First-principles data

According to DFT-LDA, TiNb3H8 (space group Pm-3m) has a theoretical bandgap of 0.00 eV.
At the HSE06@PBE level, rhombohedral LaAlO3 (space group R-3c) (at 2 GPa) shows a theoretical bandgap of 5.90 eV. When LaAlO3 (perovskite, R-3c) at ambient pressure is measured, the band gap is 5.6 eV.
According to GW (G0W0@PBE), rhombohedral YOF (space group R-3m) has a theoretical bandgap of 7.16 eV. When it is measured, the band gap is 7.2 eV (powder).
According to GGA-PBE, GaInN2 (space group R-3m) has a theoretical bandgap of 0.60 eV. When In0.5Ga0.5N (alloy, wurtzite, P63mc) is measured, the band gap is 1.75 eV (film, 295 K, optical absorption).